[WC] SnSi3O8 in R3m, #160 (remark: doubtful: it includes the strain energy of another functional's geometry): ΔHf = -2.32 eV per atom
[PBE] MgGeO2 in C2/m: ΔHf = -1.88 eV per atom
[LDA] Ge2Bi2Te5 in Cm (remark: doubtful: it includes the strain energy of another functional's geometry): ΔHf = -0.06 eV per atom; vs measured: Ge2Bi2Te5 (P-3m1): formation enthalpy = -210 kJ/mol (powder, 298 K, EMF of concentration cells)
[PBE] TiNb4VN6 in P3m1 (remark: doubtful: it includes the strain energy of another functional's geometry): ΔHf = -1.09 eV per atom
[PBEsol] Si2CGe in R3m, #160: ΔHf = 0.34 eV per atom
[LDA] LaLuSc2O6 in P-3m1: ΔHf = -3.79 eV per atom
[PET-MAD-S 1.6 (machine-learned potential)] Sn2S2SeTe in P3m1, #156 (remark: doubtful: it includes the strain energy of another functional's geometry): ΔHf = -0.06 eV per atom
[MACE-MPA-0 (machine-learned potential)] MgHgTe2 in P4/mmm, #123: ΔHf = -0.41 eV per atom
[PET-MAD-S 1.6+D3(BJ) (machine-learned potential)] InGaS2 in Pm: ΔHf = -0.79 eV per atom
[PBEsol] CoNi2Si in Fm-3m: ΔHf = -0.28 eV per atom
[LDA] WMoS2Te2 in P-6m2, #187: ΔHf = -0.55 eV per atom
[LDA] Ge2BiGaTe5 in P3m1, #156 (remark: doubtful: it includes the strain energy of another functional's geometry): ΔHf = -0.12 eV per atom